Calculated properties

PdCuGaO4 (Imma) by BLYP+U => theoretical widest gap near the Fermi level 0.327 eV, theoretical gap between filled and empty levels 0.327 eV
WCaO4 (#88), Cd_Ca defect, 1 out of 8 by DD-r2SCANH => theoretical widest gap near the Fermi level 6.721 eV, theoretical gap between filled and empty levels 6.721 eV
M-type TaLuO4 (#15), Mn_Ta defect, 1 out of 4 by WC => theoretical widest gap near the Fermi level 0.819 eV, theoretical gap between filled and empty levels 0.819 eV
Y3CuGeS7 (P63), P substituting for S (site 3 of 3), 1 in 14 by HISS => theoretical widest gap near the Fermi level 1.426 eV, theoretical gap between filled and empty levels 1.131 eV, net spin moment of the cell 1 μB, largest spin moment on one atom 0.333 μB [measured: undoped Y3CuGeS7 (hexagonal, P63): band gap = 2.12 eV (approximate value)]
SnAg2MgTe4 (#82) by HSE06 hybrid DFT => theoretical widest gap near the Fermi level 1.130 eV, theoretical gap between filled and empty levels 1.130 eV
Y3ScO6 (R-3), La substituting for Sc (site 2 of 2), 1 in 4 by LMBJ => theoretical widest gap near the Fermi level 5.637 eV, theoretical gap between filled and empty levels 5.637 eV
AlIrZrMg (#216), Ga_Al defect, with 25% gallium by DD-r2SCANH => theoretical widest gap near the Fermi level 1.343 eV, theoretical gap between filled and empty levels 1.343 eV
alpha-V2O5 (#59) by HSE06 hybrid DFT (remark: doubtful: it relaxed to a cell whose proportions differ from the given one's by over 8%) => theoretical widest gap near the Fermi level 3.733 eV, theoretical gap between filled and empty levels 3.733 eV [measured: band gap = 2.17 eV]
ordered Mg0.2Zn0.8Te (#119), Se_Te defect (site 1 of 3), 1 out of 25 by HISS+SOC => theoretical widest gap near the Fermi level 2.388 eV, theoretical gap between filled and empty levels 2.388 eV
NaLiY2F8 (Cmcm) by HSE06 hybrid DFT => theoretical widest gap near the Fermi level 9.572 eV, theoretical gap between filled and empty levels 9.572 eV
CdAuKS2 (#13) by HISS => theoretical widest gap near the Fermi level 3.353 eV, theoretical gap between filled and empty levels 3.353 eV
SnZnSc6N8 (#111) by BEEF-vdW => theoretical widest gap near the Fermi level 1.592 eV, theoretical gap between filled and empty levels 1.592 eV
Cd4CsP3 (#123) by AM05 => theoretical widest gap near the Fermi level 0.410 eV, theoretical gap between filled and empty levels 0.410 eV
Sr2H3B5O11 (#5), B_i^× defect, supercell of 42 atoms by HSE06 hybrid DFT => theoretical widest gap near the Fermi level 3.971 eV, theoretical gap between filled and empty levels 2.693 eV, net spin moment of the cell 1 μB, largest spin moment on one atom 0.171 μB
In3Sc4YN8 (#12) by HSE06 hybrid DFT => theoretical widest gap near the Fermi level 2.129 eV, theoretical gap between filled and empty levels 2.129 eV
HfBr2I2 (P-1) by HSE06+D3(BJ) => theoretical widest gap near the Fermi level 3.306 eV, theoretical gap between filled and empty levels 3.306 eV
BaPdCl4 (Pbcn) by HSE06 hybrid DFT (remark: doubtful) => theoretical widest gap near the Fermi level 3.104 eV
chalcopyrite CuGaS2 (I-42d), Zr substituting for Cu, 1 in 8 by MS0 (remark: doubtful: the moment doesn't fit the electron count, so bands are partly filled on this k-mesh) => theoretical widest gap near the Fermi level 0.716 eV, theoretical gap between filled and empty levels 0.000 eV [measured: undoped CuGaS2 (chalcopyrite, I-42d): band gap = 2.43 eV]
BaZrAs2O8 (C2/m), Ge substituting for As, 1 in 8 by B3LYP => theoretical widest gap near the Fermi level 3.548 eV, theoretical gap between filled and empty levels 2.613 eV, net spin moment of the cell 1 μB, largest spin moment on one atom 0.778 μB
La2Ti2SiO9 (C2/m), Cd substituting for Ti (site 1 of 2), 1 in 4 by r2SCAN meta-GGA => theoretical widest gap near the Fermi level 2.598 eV, theoretical gap between filled and empty levels 0.038 eV
TiLi2N2 (#164), V_Ti^× defect, supercell of 45 atoms by r2SCAN meta-GGA (remark: doubtful: the moment doesn't fit the electron count, so bands are partly filled on this k-mesh) => theoretical widest gap near the Fermi level 1.105 eV, theoretical gap between filled and empty levels 0.000 eV
ordered Hg0.25Zn0.75S0.75Se0.25 (#156) by TM => theoretical widest gap near the Fermi level 0.585 eV, theoretical gap between filled and empty levels 0.585 eV
ordered In0.75Ga0.25Se (#2), Cd_In defect (site 3 of 3), 1 out of 12 by HSE06+D3(BJ) => theoretical widest gap near the Fermi level 0.547 eV, theoretical gap between filled and empty levels 0.000 eV
ordered FrCl0.25Br0.75 (#221), Se_Br defect, 1 out of 12 by HSE06 hybrid DFT => theoretical widest gap near the Fermi level 2.271 eV, theoretical gap between filled and empty levels 1.509 eV, net spin moment of the cell 1 μB